DFT results

magnesium metagermanate ilmenite
functional: GGA-PBEsol
cell length a: 4.962 Å
lattice constant c: 13.76 Å
crystal density: 4.923 g/cc
average nearest-neighbour interatomic distance: 1.902 Å
mean nearest-neighbour (NN) distance of magnesium for a coordination number of 6: 2.099 Å
expt.: a = 4.94, c = 13.76 Å (hexagonal, single crystal), density 4.97 g/cm³ (ilmenite)

BaIrSnO6 (P312)
functional: MACE-MPA-0 (machine-learned potential)
remark: not the ground state
elastic tensor component C44: 26.41 GPa
Poisson's ratio (Voigt–Reuss–Hill average): 0.344
longitudinal sound velocity v_l (polycrystalline): 4.287 km s⁻¹
v_t (polycrystal): 2.093 km s⁻¹
Debye temperature (elastic): 275.0 K

Zr2Ta2SiGe (Imma)
functional: GAM
enthalpy of formation: -0.70 eV/atom

MgAg2Cu (I4/mmm), +2.4% biaxial strain in the (110) plane, other dimensions held
functional: EAM (force field)
strain energy per atom: 12.33 meV atom⁻¹
average in-plane stress (tensile positive): 4.472 GPa

Al2Ga2N2AsSb (Pmm2)
functional: SCAN
density of states within about 0.4 eV of the Fermi energy: 0.161 states/eV per atom

Ge3C (R-3m)
functional: MACE-MPA-0 (machine-learned potential)
minimum optical phonon frequency ω_min at the Γ point (imaginary modes negative): 28.81 1/cm

Zr2FeHg (P4/mmm)
functional: MN12-SX
magnetic moment per atom: 0.16 μ_B/atom

W (Pm-3n), +1.5% biaxial strain in the (001) plane
functional: GFN1-xTB (tight binding)
minimum optical phonon frequency ω_min at the Γ point (imaginary modes negative): 20.90 1/cm

tungsten diboride (R-3m)
functional: HSE
average volume per atom: 9.4 Å3/atom
expt.: WB2 (P6/mmm): volume 8.03 Å³/atom (diffraction)

Ti2HfSb (P4/mmm)
functional: r²SCAN
basal-plane ρλ: 14.49 10⁻¹⁶ Ω m²
ρ × λ parallel to the c axis: 13.11 10⁻¹⁶ Ω m²

iridium monoboride (P4/nmm)
functional: HSEsol
density of states within about 0.2 eV of the Fermi energy: 0.227 states/eV per atom
Fermi velocity averaged over the Fermi surface: 7.032 10⁵ m/s

Zn5Tl2S8 (I-4m2)
functional: r²SCAN
calculated lowest direct bandgap: 1.085 eV

GaAl2BSb4 (Pm)
functional: DFT-LDA
m_e*: 0.21 m₀

Ga5Al2P3Sb4 (R3m), at 6 GPa
functional: HSE
calculated lowest direct bandgap: 0.283 eV

Na2HfCl2Br4 (C2/m)
functional: r²SCAN
crystal density: 3.724 g/cc
average nearest-neighbour interatomic distance: 2.593 Å
cell parameter along the b axis: 7.518 Å
lattice constant c: 6.964 Å
conventional unit-cell parameter β: 120.5 degrees
average nearest-neighbor distance at the 5-coordinate Na site: 2.966 Å

Ta3MoGa2C2 (P3m1)
functional: GGA-PBEsol
K_0: 206 GPa